Computed values

Compound; Space group; System; lab value; Theory; Result
Fe2Ni3; -; (100) film, about 7 Å thick ({211} on the underlying cubic axes), with Pd for the outermost Fe; -; DFT-PBEsol; net moment 1.00 μB/atom
BiGeSbTe₄; R3m; -; -; r2SCAN+rVV10; energy of formation -0.14 eV/atom
ordered Mg₀.₇₅Zn₀.₂₅O; Pm3̄m; substitutional N on the O site (next to 4 Mg and 2 Zn), N doping level: 6.25%; -; DFT-PBE; "lattice constant a 4.275 Å; mean distance from the doped site to its 6 nearest neighbours 2.110 Å; change in volume per atom 0.156 %"
matlockite (ClFPb); -; (100) surface plane, 10.0 Å thick film; bulk ClFPb (P4/nmm): optical gap = 4.59 eV (single crystal, transmission edge); HSE06@PBE; calculated smallest direct gap 4.610 eV